Within CHGNet 0.3.0 (machine-learned potential), Ge2BiSbTe5 (Cm) (+2% biaxial strain in the (010) plane) is found to have an atomic volume of 33 Å³/atom.
Within PBE0@PBE, yttrium orthoniobate (P2_1) is found to have a computed electronic band gap of 5.3 eV. Measurements on YNbO4 (monoclinic fergusonite, C2/c) find a band gap of 4.56 eV (powder, 300 K, diffuse reflectance).